We ran r²SCAN+D3(BJ) on the lutetium aluminum niobium oxide LuAlNb2O8 (space group Cm) and found that its mean electronic relative permittivity is 4.027 and its long-wavelength refractive index (mean over directions) is 2.007.
We ran PBEsol on the francium rubidium tantalum oxide FrRb2TaO4 (space group I-42m) (biaxially strained by +1% in the (001) plane) and found that its mean electronic relative permittivity is 2.905, its long-wavelength refractive index (mean over directions) is 1.704 and its birefringence (extraordinary less ordinary index) is 0.001.
We ran AK13 on Mg2SnGeN4 (space group I-4) and found that its mean electronic relative permittivity is 4.781, its long-wavelength refractive index (mean over directions) is 2.187 and its birefringence (extraordinary less ordinary index) is 0.104.
We ran PBEsol on the lead titanium tin oxide PbTi2SnO6 (space group Amm2) (remark: doubtful) and found that its mean electronic relative permittivity is 6.716 and its long-wavelength refractive index (mean over directions) is 2.591.
We ran PBEsol on ZnGePAs (space group Cc) (remark: doubtful) and found that its mean electronic relative permittivity is 14.19 and its long-wavelength refractive index (mean over directions) is 3.767.
When the cesium lead indium chloride CsPbInCl6 (space group P312) is calculated with r2SCAN, the mean electronic relative permittivity is 2.691, the long-wavelength refractive index (mean over directions) is 1.640 and the birefringence (extraordinary less ordinary index) is -0.141.
When MgZn4Se5 (space group I-4) is calculated with r2SCAN, the mean electronic relative permittivity is 5.881, the long-wavelength refractive index (mean over directions) is 2.425 and the birefringence (extraordinary less ordinary index) is -0.001.
We ran r2SCAN on the yttrium tantalum sulfide Y3TaS7 (space group Cmcm) (remark: doubtful) and found that its mean electronic relative permittivity is 8.682 and its long-wavelength refractive index (mean over directions) is 2.947.
We ran PBEsol on Sr2Sn4TeS5 (space group C2) (remark: doubtful: the cells may differ in a second way, such as a distortion that only some of them made, so their differences needn't come from the stated change) and found that its mean electronic relative permittivity is 17.21.
We ran HLE16 on the cesium potassium indium bromide Cs2KInBr4 (space group P2/m) and found that its mean electronic relative permittivity is 2.441 and its long-wavelength refractive index (mean over directions) is 1.562.
We ran r2SCAN on SnSi3Ge2N8 (space group Pm) and found that its mean electronic relative permittivity is 4.544 and its long-wavelength refractive index (mean over directions) is 2.132.
When the aluminum indium oxide AlInO2 (space group I4mm) (-1% strain applied along the [110] axis) is calculated with LDA, the mean electronic relative permittivity is 4.857 and the long-wavelength refractive index (mean over directions) is 2.204.
We ran PBEsol on the silver gallium sulfide AgGaS2 (space group R3m) (remark: doubtful) and found that its mean electronic relative permittivity is 9.890 and its long-wavelength refractive index (mean over directions) is 3.145. Experiment gives AgGaS2 (I-42d) an electronic permittivity of 5.7 (optical reflectivity). Experiment gives AgGaS2 (chalcopyrite, I-42d) a refractive index of 2.4.
We ran AM05 on BaAgPO4 (space group I-4) and found that its mean electronic relative permittivity is 2.844, its long-wavelength refractive index (mean over directions) is 1.686 and its birefringence (extraordinary less ordinary index) is -0.033.
When SnGeCO6 (space group P312) is calculated with PBEsol (remark: doubtful), the mean electronic relative permittivity is 5.504 and the long-wavelength refractive index (mean over directions) is 2.346.
We ran PBEsol on K3TaTe4 (space group I-43m) (remark: doubtful) and found that its mean electronic relative permittivity is 5.884 and its long-wavelength refractive index (mean over directions) is 2.426.